Q: What does DFT-r2SCAN give for Na₄B₂O₅ [C2/c]?
A: The formation energy is -2.2 eV/atom.

Task: estimate the DFT-r2SCAN result for BP [P63mc].
Answer: formation energy -0.5 eV/atom
Experimentally, BP (phase not stated) has a formation enthalpy of -0.598 eV/atom (298 K, crystalline, fluorine bomb calorimetry).

Task: estimate the r²SCAN+rVV10 result for HfBaN₂ [P4/nmm].
Answer: formation energy -1.6 eV/atom

Q: What does r²SCAN+rVV10 give for Re₃Se₄Br [P2₁/c]?
A: The formation energy is -0.5 eV/atom.

Task: estimate the DFT-r2SCAN result for CrDy₂GeO₈ [I4̄m2].
Answer: formation energy -2.8 eV/atom

Task: estimate the HSE06+D3 result for AlCuSiSe₄ [P222].
Answer: formation energy -0.6 eV/atom

Task: estimate the DFT-PBEsol result for RhLaGe [Pnma].
Answer: formation energy -0.9 eV/atom

Task: estimate the DFT-r2SCAN result for SnPbIr [F4̄3m].
Answer: formation energy -0.1 eV/atom

Task: estimate the vdW-DF3-opt2 result for TlAs₄O₆Br [P6/mmm].
Answer: formation energy -1.2 eV/atom

Task: estimate the r²SCAN+rVV10 result for AgLuTe₂ [R3m].
Answer: formation energy -1.0 eV/atom

Task: estimate the DFT-r2SCAN result for WYO₄Br [C2/m].
Answer: formation energy -2.7 eV/atom

Task: estimate the DFT-r2SCAN result for IrLu₂Li [Fm3̄m].
Answer: formation energy -0.7 eV/atom

Task: estimate the r²SCAN+rVV10 result for ThPbF₈ [P4̄].
Answer: formation energy -3.3 eV/atom

Q: What does r²SCAN+rVV10 give for Au?
A: The formation energy is 0.0 eV/atom.

Task: estimate the r²SCAN+rVV10 result for TiO₂ [P4₂/nmc].
Answer: formation energy -3.3 eV/atom
Experimentally, TiO2 (phase not stated) has a formation enthalpy of -3.243 eV/atom (298 K).

Q: What does r²SCAN+rVV10 give for SnK₂Cl₆ [R3̄]?
A: The formation energy is -1.8 eV/atom.
As measured, SnK2Cl6 (Fm-3m) has a formation enthalpy of -1482 kJ/mol, or -1.707 eV/atom (powder, 298 K, experimental value quoted from the HSC Chemistry 8 database).

Task: estimate the r²SCAN+rVV10 result for BPSe₂S₂ [P4̄].
Answer: formation energy -0.2 eV/atom

Q: What does DFT-PBEsol give for LaNaS₂ [R3̄m]?
A: The formation energy is -1.9 eV/atom.

Task: estimate the DFT-r2SCAN result for Li₂TeO₄ [C2/c].
Answer: formation energy -1.7 eV/atom

Q: What does DFT-r2SCAN give for Sr₃NaSbO₆ [R3̄c]?
A: The formation energy is -2.6 eV/atom.

Task: estimate the DFT-r2SCAN result for Ni₄YKGe₄ [P4/mmm].
Answer: formation energy -0.4 eV/atom

Task: estimate the BEEF-vdW result for Be₂NaCsP₂ [P3̄m1].
Answer: formation energy -0.4 eV/atom

Q: What does DFT-PBEsol give for GaInPd [F4̄3m]?
A: The formation energy is -0.4 eV/atom.

Task: estimate the r²SCAN+rVV10 result for Ni₅GeTe₂ [I4/mmm].
Answer: formation energy -0.3 eV/atom